Computed values

| formula | space group | method | bulk elastic modulus [GPa] | experimental value |
|---|---|---|---|---|
| B20 NiSi | - | DFT (r2SCAN) | 202 | bulk modulus 161 GPa (powder, diamond anvil cell XRD at room temperature) |
| BaRuRhP2 | I-4m2 | MACE-MPA-0 (machine-learned potential) | 78 | - |
| monoclinic ordered CaHf0.5Zr0.5Sb2 | P2/m | hybrid DFT (HSE06) | 59 | - |
| tetragonal Ta2Hf2Ru | I4/mmm | MACE-MPA-0 (machine-learned potential) | 161 | - |
| orthorhombic Li3TaSe2Te2 | Cmm2 | DFT (PBEsol) | 9 | - |
| rhombohedral SrCaBiBr | R3m | DFT (PBEsol) | 24 | - |
| hexagonal NbCuZn | P-6m2 | PET-MAD-S 1.6 (machine-learned potential) | 140 | - |
| rhombohedral Ag2SiTeO6 | R3 | SevenNet-0 (machine-learned potential) | 95 | - |
| monoclinic In2ZnSnN4 | Pm | DFT (PBEsol) | 137 | - |
| BaZn2AlSn | I4mm | DFT (PBEsol) | 53 | - |
| cubic ScAgGa2 | Fm-3m | DFT (PBEsol) | 89 | - |
| Na2AlGaS4 | I-42m | WC | 37 | - |
| CdPbBr6 | R-3 | hybrid DFT (HSE06) | 17 | - |
| TiNb2TaC4 | Pmmm | PET-MAD-S 1.6 (machine-learned potential) | 241 | - |
| tetragonal Fe2Pd5Pt | I4/mmm | hybrid DFT (HSE06) | 191 | - |
| cubic BaPt4Mg | F-43m | PET-OMat-S (machine-learned potential) | 120 | - |
| hexagonal CsBeSb | P-6m2 | DFT (PBEsol) | 32 | - |
| BeCu2Br4 | I-42m | GFN1-xTB (tight binding) | 26 | - |
| tetragonal LiGdPtGe2 | I-4m2 | SevenNet-l3i5 (machine-learned potential) | 95 | - |
| trigonal TiVInC | P-3m1 | PET-OMAD-S (machine-learned potential) | 136 | - |
| trigonal WMo5N3 | P3m1 | MACE-MPA-0 (machine-learned potential) | 328 | - |
| monoclinic Cd4Zn2SeS3Te2 | C2 | DFT (PBEsol) | 56 | - |
| monoclinic ordered CdSiP0.5SbAs0.5 | C2 | MACE-MPA-0 (machine-learned potential) | 52 | - |
| tetragonal SrMgZn | P4/nmm | DFT (PBEsol) | 31 | - |